{"formula": "C6H8O2", "sg": "C2/c", "case": "external pressure of 4 GPa", "xc": "r²SCAN+D3(BJ)", "volume per atom [Å^3/atom]": 7, "experimental value": "C6H8O2 (C2/c) at ambient pressure: volume 9.31 Å³/atom (150 K, diffraction)"}
{"formula": "La2Zr2O7 (lanthanum zirconate)", "sg": "C2/m", "xc": "DFT-r2SCAN", "average distance from the Zr site to its 4 nearest neighbors [Å]": 2.000}
{"formula": "CTe2", "sg": "Pbcn", "xc": "PBEsol+D3(BJ)", "remark": "doubtful", "hole conductivity effective mass (directional harmonic mean) [m₀]": 0.521}
{"formula": "Sr3GeO", "sg": "Pnma", "case": "+0.75% biaxial strain in the (001) plane", "xc": "DFT-PBEsol", "hole conductivity effective mass (directional harmonic mean) [m₀]": 0.142, "ΔE vs. the undeformed cell [meV/atom]": 0.737, "mean in-plane normal stress in the tension-positive convention [GPa]": 0.673}
{"formula": "Y2Co4SiGe", "sg": "Amm2", "case": "spins alternating (010) planes", "xc": "DFT-PBEsol", "density of states within about 0.4 eV of the Fermi energy [states/eV per atom]": 0.741, "largest atomic spin magnetic moment [Bohr magnetons]": 0.286, "E − E(FM start) [meV per Co atom]": -1.66}
{"formula": "CuNi2AuIn2", "sg": "Cmmm", "case": "on the lattice of PdNi2AuIn2", "xc": "OFR2", "density of states within about 0.2 eV of the Fermi energy [states/eV per atom]": 0.597}
{"formula": "VAu4", "sg": "C2/m", "xc": "AM05", "net spin moment [μB/atom]": 0.0, "experimental value": "VAu4 (I4/m): saturation moment per atom 0.2013 μB (pulsed-field magnetization)"}
{"formula": "RhAl2", "sg": "Fm-3m", "xc": "rMS-RPBEl", "calculated E_gap [eV]": 0.0}
{"formula": "WSi2 (tungsten disilicide)", "sg": "Pnma", "xc": "DFT-r2SCAN", "R(589 nm) [%]": 43.13, "refractive index n (λ = 589 nm)": 4.648, "extinction coefficient at 589 nm": 0.889, "refractive index n (λ = 193 nm)": 2.915, "extinction coefficient at 193 nm": 3.628, "experimental value": "WSi2 (C11b, I4/mmm): refractive index 1.159 (single crystal, at 193.7 nm, in the basal plane, reflectivity and ellipsometry)"}
{"formula": "LaZn4Ga2", "sg": "Cmmm", "case": "external pressure of 5 GPa", "xc": "HSE12s", "calculated E_gap [eV]": 0.0}
{"formula": "CuVO3", "sg": "Im-3", "xc": "DFT-r2SCAN", "a-axis lattice constant [Å]": 7.213, "ρ [g/cm³]": 5.752, "avg. NN distance rNN [Å]": 1.941, "d_min(V–first shell) [Å]": 1.900, "maximum first-shell V–neighbour separation r_max [Å]": 1.900, "experimental value": "a = 7.248 Å (polycrystal)"}
{"formula": "TiO2 (titanium dioxide)", "sg": "P6_3/mmc", "case": "external pressure of 4 GPa", "xc": "PBEsol+U", "volume per atom [Å^3/atom]": 24, "experimental value": "TiO2 (P42/mnm) at ambient pressure: volume 10.40 Å³/atom (diffraction)"}